| compound | symmetry | system | observed | functional | remark | result |
|---|---|---|---|---|---|---|
| B2 ScCu | Pm-3m | - | a = 3.256 Å (diffraction) | rVV10 | - | unit-cell edge length a 3.261 Å |
| 1T-vanadium(IV) selenide | P-3m1 | - | - | PBE+D3 | - | volume per atom 18.8 Å³/atom |
| orthorhombic calcium zirconium oxide | Pnma | - | bulk modulus 154 GPa (GdFeO3-type perovskite, isothermal, from high-pressure compression) | optB86b-vdW | - | compression modulus 158 GPa |
| Ba2ZnSi2O7 | C2/c | - | - | HSE06+D3 | - | ΔEf -2.95 eV per atom |
| copper aluminum telluride | I-42d | - | band gap 2.06 eV | B3LYP | - | theoretical Eg (direct) 2.29 eV |
| defect chalcopyrite CdGa2S4 | I-4 | on the r2SCAN structure | band gap 3.44 eV (298 K, direct; nature of gap disputed, absorption) | PBE0 | - | theoretical energy band gap 3.97 eV |
| α-gadolinium dicarbide | - | - | formation enthalpy -25 kcal/mol (298 K) | vdW-DF-cx | - | ΔEf -0.28 eV per atom |
| FeSi-type cobalt monosilicide | - | - | a = 4.447 Å (FeSi type (B20), X-ray diffraction) | r2SCAN-L | - | unit-cell edge length a 4.406 Å |
| rock-salt vanadium mononitride | - | - | band gap 0 eV (NaCl type, a metal, no gap) | r2SCAN+D3 | - | theoretical energy band gap 0.00 eV |
| KGaSnSe4 | I222 | - | - | r²SCAN | - | unit-cell edge length a 6.467 Å; b-axis lattice constant 8.302 Å; c lattice constant 8.297 Å |
| ScAu2 | I4/mmm | - | formation enthalpy -250.2 kJ/mol, or -0.8644 eV/atom (high-temperature direct synthesis calorimetry) | vdW-DF2 | - | ΔEf -0.84 eV per atom |
| full-Heusler Co2FeGa | - | - | - | r²SCAN | - | m_spin(Co) 1.33 μB |
| hexagonal LaBr3 | P63/m | - | volume 30.98 Å³/atom (diffraction) | PET-OMATPES (a learned potential that was trained on r2SCAN), at its own relaxed structure and not DFT's | - | volume per atom 31.7 Å³/atom |
| Zr5Pb3 | P6_3/mcm | - | a = 8.53 Å (Mn5Si3 type) | r2SCAN-L | - | unit-cell edge length a 8.641 Å; c lattice constant 5.874 Å |
| zinc hexathiohypodiphosphate | C2/m | - | a = 5.958, b = 10.325, c = 6.765 Å (monoclinic layered, single crystal, single-crystal XRD, on the paper's own axes) | B3LYP | it relaxed far from the starting structure | unit-cell edge length a 6.092 Å; b-axis lattice constant 10.553 Å; c lattice constant 11.131 Å; crystallographic angle β 102.96 ° |
| lutetium mononitride | Fm-3m | - | smallest direct gap 1.6 eV (optical interband edge) | HSEsol | - | theoretical Eg (direct) 1.45 eV |